Calculated properties

compound & space group & system & experimental value & method & remark & result \\
\hline
TaMoCoPt & Pmmm & - & - & PET-OMat-S (machine-learned potential) & without LO-TO splitting & highest Γ-point phonon frequency 229 1/cm \\
TiTa$_2$Sb & P4$_2$/mmc, no. 131 & - & - & BEEF-vdW & - & electronic DOS in a window of about ±0.2 eV centered on the Fermi energy 1.144 states/eV per atom \\
HgBe$_4$S$_5$ & I-4m2, no. 119 & - & - & HSE & - & elastic Debye temperature θ$_D$ 467.1 K \\
Be$_2$Zn$_2$STe$_3$ & Pmm2, no. 25 & - & - & r²SCAN & - & hole effective mass m$_h$* harmonically averaged over directions 0.319 m0 \\
CaMgHf2O6 & Imm2 & - & - & MACE-MPA-0 (machine-learned potential) & - & cell volume per atom 12.5 Å³/atom \\
CuInTe$_2$ & Pmn2$_1$, no. 31 & - & CuInTe2 (I-42d): volume 29.33 Å³/atom (diffraction) & PET-MAD-S 1.6 (machine-learned potential) & - & cell volume per atom 30.4 Å³/atom \\
HfTiAu2 & P4mm & -2.25% biaxial strain in the (001) plane, other dimensions held & - & r²SCAN & without LO-TO splitting & highest Γ-point phonon frequency 271 1/cm \\
PdNb$_2$S$_4$TeSe & Cm, no. 8 & - & - & LDA & doubtful: it includes the strain energy of another functional's geometry & formation energy -0.85 eV/atom \\